C-doped Al<sub>26</sub>Ga<sub>22</sub>N<sub>48</sub> / HSE (32% exact exchange) / energy referenced to the fully relaxed bulk binaries 11 meV per cation
ReSiB2P3 (space group P63mc), (10-10) surface / r2SCAN / surface energy γ 2.18 J/m2
Y2BiO2 (space group I4/mmm) / r2SCAN / net spin moment 0.00 Bohr magnetons per atom
NaCl-type ThP / PBE / atomic volume 25.1 A^3/atom [observed: volume 24.80 Å³/atom (diffraction)]
h-ZrRuP (11-21) surface / RPBE / RPBE molecular adsorption energy of N<sub>2</sub> -0.31 eV
GaAs doped to 10^19.3 cm⁻³ with zinc and grown at 875 °C with the anion chemical potential a fraction 0.5 of the way from the anion-poor to the anion-rich limit / r2SCAN (remark: in holes, at the solubility limit) / log10 of the maximum achievable doping in cm⁻³ 20.65
RhSb (space group Pnma) / PBEsol / D<sub>calc</sub> 10.23 g/cm^3 / density of states at the Fermi level 0.38 per eV per atom [observed: density 10.27 g/cm³ (MnP type, bracketed value, consistent with X-ray cell)]
PtTh2N2 (space group P-3m1) / HSE06 / computed electronic band gap 0.97 eV
Ga-doped Ge (10^20.37 cm⁻³) grown at 900 °C / HSE (25% exact exchange in Si, 33% in Ge) defect energies with mass action (remark: in holes, at the solubility limit) / log10 of the maximum achievable doping in cm⁻³ 20.72
ScMg3 (space group Fm-3m) / r2SCAN / net spin moment 0.00 Bohr magnetons per atom
Ba<sub>2</sub>Sr<sub>2</sub>Pd<sub>11</sub>Cd<sub>2</sub> (space group No. 166) / r2SCAN / atomic volume 21.3 A^3/atom
LiBaIr (space group P63/mmc) / PBE / D<sub>calc</sub> 7.83 g/cm^3 / signed distance to the hull of all other phases (positive above) 187 meV per atom / cohesive energy (E<sub>coh</sub>) 3.59 eV/atom / density of states at the Fermi level 0.12 per eV per atom
CaSc<sub>2</sub>Se<sub>4</sub> (space group No. 227) / r2SCAN / atomic volume 27.4 A^3/atom
Pt2In3 (space group P-3m1), (11-20) surface / PBE / workfunction 4.45 eV
WS<sub>2</sub> doped to 10^20.7 cm⁻³ with niobium and grown at 1100 °C with the anion chemical potential a fraction 0.8 of the way from the anion-poor to the anion-rich limit / r2SCAN (remark: an upper limit) / log10 of the compensating charge concentration in cm⁻³ 12
DyPt2Si2 (space group I4/mmm) / r2SCAN / atomic volume 17.0 A^3/atom
LaAl3Ge (space group I4mm), (103) surface / PBE / surface energy γ 0.69 J/m2
UN<sub>2</sub> (331) surface (space group No. 225) / r2SCAN+rVV10 / surface energy γ 1.82 J/m2
Li2CaO2 (space group P-3m1) / an optimally tuned hybrid / computed electronic band gap 7.80 eV
LaCoGe (001) surface (space group No. 129) / r2SCAN+rVV10 / surface energy γ 0.58 J/m2
MgPdAuIn (space group P4/nmm) / PBE / D<sub>calc</sub> 10.15 g/cm^3 / signed distance to the hull of all other phases (positive above) 20 meV per atom / cohesive energy (E<sub>coh</sub>) 3.18 eV/atom / density of states at the Fermi level 0.31 per eV per atom
Tb<sub>2</sub>W<sub>2</sub>Si<sub>2</sub>C (space group No. 12) / r2SCAN / E<sub>f</sub> -0.33 eV/atom
Li<sub>2</sub>WN<sub>2</sub> (0001) surface (space group No. 194) / r2SCAN / surface energy γ 0.12 J/m2
ThTc2 (space group P63/mmc), (0001) surface / PBE / surface energy γ 1.73 J/m2